CeMg2Si2 (space group #123) was studied in r²SCAN, where its density ρ equals 3.88 g/cc, its decomposition energy (negative if stable) equals -12 meV atom⁻¹, its E_coh equals 3.83 eV/atom and its total DOS at the Fermi energy equals 0.57 per eV per atom.

Within r²SCAN, Cs5Al2F11 (space group #99) is found to have a density ρ of 4.43 g/cc, a decomposition energy (negative if stable) of 73 meV atom⁻¹ and an E_coh of 4.51 eV/atom.

Within r²SCAN, SrMg(CO3)2 (space group R-3c) is found to have a total magnetic moment per atom of 0.00 μB/atom.

Sr3Cu2Fe2O5S2 (space group #139) (element: Fe) was studied in PBEsol+U+V (U and V by linear response), where its highest PBEsol+U+V on-site magnetic moment equals 3.67 Bohr magnetons.

Within r²SCAN, Rb3La2Ta3O12 (space group R-3m) is found to have a volume of 14.5 Å³ per atom.

CoGaCrO4 (space group #74) was studied in r²SCAN, where its highest magnetic moment on any atom equals 2.43 Bohr magnetons, its saturation magnetisation μ_0M_s equals 0.00 T and its ferromagnetic stabilization energy relative to the lowest competing magnetic order equals -53 meV per magnetic atom.

TiOF (space group #59) was studied in r²SCAN+rVV10, where its formation energy equals -3.35 eV/atom.

Within PBE, Cs2ZnTiTe4 (space group #121) is found to have a total magnetic moment per atom of 0.00 μB/atom.

Experiment gives B2O3 (P3121) a volume of 9.05 Å³/atom (diffraction). B2O3 (space group #98) was studied in r²SCAN, where its volume equals 81.9 Å³ per atom.

TlScZrS6 (space group #15) was studied in r²SCAN+rVV10, where its volume equals 21.9 Å³ per atom.

Within r²SCAN+U, K2VF6 (space group #12) is found to have a volume of 14.2 Å³ per atom.

In the lab, Fe2O3 (haematite, R-3c) shows a density of 5.2 g/cm³. Within r²SCAN+U, Fe2O3 (space group #84) is found to have a density ρ of 3.33 g/cc and a decomposition energy (negative if stable) of 137 meV atom⁻¹.